Computed values

| Formula | Symmetry | System | Functional | Remark | Result | experimental value |
|---|---|---|---|---|---|---|
| Hf2Si | R-3m | - | DFT-PBE | - | bulk modulus B_0 107 GPa | - |
| GeSc2Se2Te2 | Imm2 | +0.5% uniaxial strain along [010] | DFT-PBEsol | - | calculated E_g (direct) 0.242 eV | - |
| CdCr2Se4 | Fd-3m | on the lattice of ZnCr2Se4 | DFT-PBE | - | largest local spin magnetic moment μ_spin 2.935 μB | - |
| LaScAl2O6 | P-3m1 | - | DFT-PBEsol | - | calculated E_g (direct) 3.784 eV | - |
| rock-salt VN | Fm-3m | - | SevenNet-0 (machine-learned potential) | - | E_f -1.00 eV/atom | formation enthalpy = -217.3 kJ/mol (B1) |
| MoSTe | - | sheet | HSE06@PBE | doubtful | ionisation energy 6.02 eV | - |
| RbMg3NiF9 | P-6c2 | - | PBE+U | - | a-axis lattice constant 7.292 Å; c 11.04 Å | - |
| wurtzite CdS | - | - | r2SCAN+D3(BJ) | - | volume 24.9 Å^3/atom | volume = 25.12 Å³/atom (diffraction) |
| Cu2LiScF6 | Fm-3m | at 6 GPa | DFT-r2SCAN | - | volume 11.0 Å^3/atom | - |
| SnSe2 | - | ultrathin sheet, -1.5% biaxial strain in its plane | DFT-PBEsol | - | energy relative to the unstrained structure 5.328 meV/atom; mean normal membrane stress (tension positive) -1.315 N/m | - |
| ZB InP | - | - | Vashishta (force field) | - | bulk modulus B_0 72 GPa | bulk modulus = 71.1 GPa (zincblende, 300 K, derived from measured elastic constants, ultrasonic wave velocity) |
| ordered Cd0.5Zn0.5S | P3m1 | +3% biaxial strain in the (10-10) plane, other dimensions held | DFT-PBEsol | - | directional harmonic mean hole mass ⟨1/m_h*⟩⁻¹ 0.400 m_e; average in-plane stress (tensile positive) 4.181 GPa | - |
| TiOBr | - | ultrathin sheet | DFT-r2SCAN | - | work function 4.85 eV | - |
| AlNbO4 | I-4m2 | - | DFT-PBEsol | - | volume 11.4 Å^3/atom | - |
| WRu | Imma | - | DFT-PBEsol | - | volume 14.6 Å^3/atom | - |
| K4SnS4 | P-43m | +1.5% biaxial strain in the (001) plane | WC | - | m_e* 0.41 m_e | - |
| thortveitite (Sc2Si2O7) | C2/m | +3% biaxial strain in the (001) plane | rigid-ion Morse (force field) | - | volume 12.0 Å^3/atom | unstrained Sc2Si2O7 (C2/m): volume = 11.47 Å³/atom (diffraction) |
| HfZrSn2O8 | Pmmm | - | PET-OMat-S (machine-learned potential) | - | frequency of the lowest Γ-point optical mode (negative values denote imaginary frequencies) 17.62 1/cm | - |
| Ge2Sb2Te5 | Cm | +1.2% uniaxial strain along [001] | DFT-PBEsol | - | a-axis lattice constant 13.46 Å; b-axis length 6.009 Å; c 9.550 Å; density 6.280 g/cm³; average nearest-neighbor distance 2.850 Å; smallest first-neighbour distance of tellurium 2.740 Å | unstrained Ge2Sb2Te5 (trigonal, P-3m1): density = 6.441 g/cm³ (X-ray density) |
| B2CSe | P3m1 | - | DFT-PBE | - | calculated band gap E_g 0.57 eV | - |
| Tl2ZnHfS4 | C2/m | - | DFT-HSE06 | - | calculated band gap E_g 1.69 eV | - |
| MoReS4 | - | ultrathin sheet, +0.5% uniaxial strain along a shortest lattice vector | DFT-PBEsol | - | N(E) within ~0.2 eV of E_F 0.510 states/eV per atom; energy relative to the unstrained structure 0.259 meV/atom; σ_2D (uniaxial, tensile positive) 0.489 N/m | - |
| VTaHfC3 | P3m1 | - | DFT-PBEsol | - | volume 10.6 Å^3/atom | - |
| face-centered cubic Pt | - | - | DFT-PBE | - | elastic constant C44 71.11 GPa | C44 = 76 GPa (fcc) |